First-principles data

Co1 Cu2 Ni2 (R3m, #160), -1.5% isotropic strain within the (0001) plane; PBEsol; volume 10 Å³/atom
Cr1 Cu1 I1 N1 (R3m, #160); LDA (remark: not the ground state); volume 17 Å³/atom
rock-salt PbTe (Fm-3m), +2.4% biaxial strain in the (111) plane; PET-OMat-S (machine-learned potential); volume 36 Å³/atom [measured: unstrained PbTe (Fm-3m): volume = 33.61 Å³/atom (298 K, diffraction)]
Ba1 O6 Sr1 Zr2 (Cmcm, #63), -0.8% isotropic strain within the (001) plane; r²SCAN; volume 14 Å³/atom